Computed values

## tetragonal PdCo8 (space group I4/mmm, no. 139), +1% isotropic strain within the (001) plane
r²SCAN+rVV10 results
atomic volume: 11 Å3/atom

## cubic MgTiRhTl (space group F-43m, no. 216)
LAK results
atomic volume: 18 Å3/atom

## rhombohedral In2Ga3P4Sb (space group R3m, no. 160), +1.6% isotropic strain within the (0001) plane
PET-MAD-S 1.6 (machine-learned potential) results
atomic volume: 25 Å3/atom

## fcc Ag, -1% [110] uniaxial strain
MEAM (force field) results
atomic volume: 17 Å3/atom
observed: unstrained Ag (Fm-3m): volume = 16.87 Å³/atom (diffraction)

## orthorhombic Al4InP3Se3 (space group Pmm2, no. 25)
PBEsol results
atomic volume: 23 Å3/atom

## tetragonal Y3Ru2Ni (space group P4/mmm, no. 123), +1% isotropic strain within the (110) plane
r2SCAN results
atomic volume: 20 Å3/atom

## PdAu2Zn2 (space group R-3m), -1.5% biaxial strain in the (0001) plane
HISS results
atomic volume: 15 Å3/atom

## hexagonal YPdP (space group P63/mmc, no. 194), +2% isotropic strain within the (0001) plane
HSE06 results
atomic volume: 19 Å3/atom

## monoclinic Cd3Al3SbAs2Se3 (space group Cm, no. 8)
PBEsol results
atomic volume: 26 Å3/atom

## monoclinic Cd2ZnSeTeS (space group Cc, no. 9)
PBEsol results
atomic volume: 27 Å3/atom

## tetragonal IrO2 (space group P42/mnm, no. 136), +2% [100] uniaxial strain
PET-OMAD-S (machine-learned potential) results
atomic volume: 11 Å3/atom
observed: unstrained IrO2 (P42/mnm): volume = 10.68 Å³/atom (diffraction)

## Ga3Al2BAs6 (space group P3m1), -0.8% biaxial strain in the (0001) plane
GFN1-xTB (tight binding) results
atomic volume: 21 Å3/atom

## hexagonal Al2O3 (space group P63/mmc, no. 194), under 4 GPa pressure
r2SCAN results
atomic volume: 9 Å3/atom
observed: Al2O3 (R-3c) at ambient pressure: volume = 8.48 Å³/atom (diffraction)

## TiW2 (space group Fd-3m)
EAM (force field) results
atomic volume: 18 Å3/atom

## WVS2Se2 (space group P-6m2)
rVV10 results
atomic volume: 20 Å3/atom

## AlScIn2N4 (space group P2/m)
PBEsol results
atomic volume: 11 Å3/atom

## Mg2HgN2 (space group I4/mmm)
HSE06 results
atomic volume: 13 Å3/atom

## InAlS2 (space group C2/m)
PBEsol results
atomic volume: 25 Å3/atom

## L12 TiRh3, -3% [001] uniaxial strain
r2SCAN results
atomic volume: 14 Å3/atom
observed: unstrained TiRh3 (Pm-3m): volume = 13.96 Å³/atom (diffraction)

## Zn2GeSiSb4 (space group I-4)
PBEsol results
atomic volume: 28 Å3/atom

## rhombohedral Nb2AsP (space group R3m, no. 160)
PBEsol results
atomic volume: 17 Å3/atom

## Sr5Ca3Ru2N8 (space group P1)
Hartree-Fock results
atomic volume: 18 Å3/atom

## tetragonal BeCu2Cl4 (space group I-42m, no. 121), under 4 GPa pressure
PBEsol+D3(BJ) results
atomic volume: 17 Å3/atom

## Sc3Ti3Ru2Al4 (space group I4/mmm)
PBEsol results
atomic volume: 16 Å3/atom

## tetragonal Sr2Co2GaGe (space group P4mm, no. 99)
r2SCAN results
remark: doubtful: it relaxed to a cell whose proportions differ from the given one's by over 8%
atomic volume: 24 Å3/atom

## LaYO3 (space group Imma)
PBEsol results
atomic volume: 15 Å3/atom

## L10 MnPd (space group P4/mmm), +1% biaxial strain in the (001) plane
PBEsol results
atomic volume: 14 Å3/atom
observed: unstrained MnPd (P4/mmm): volume = 14.84 Å³/atom (diffraction)

## cubic Ba2ScSbO6 (space group Fm-3m, no. 225), +2.25% isotropic strain within the (001) plane
PET-OMAD-S (machine-learned potential) results
atomic volume: 14 Å3/atom

## tetragonal CaAg2In (space group I4/mmm, no. 139)
PBEsol results
atomic volume: 21 Å3/atom

## tetragonal TaWN (space group P4/nmm, no. 129)
PBEsol results
atomic volume: 12 Å3/atom

## rhombohedral Rb4BeP2 (space group R-3m, no. 166)
PBEsol results
atomic volume: 35 Å3/atom

## monoclinic LiCdInSe3 (space group Cm, no. 8), +2.4% isotropic strain within the (001) plane
MACE-MPA-0 (machine-learned potential) results
atomic volume: 29 Å3/atom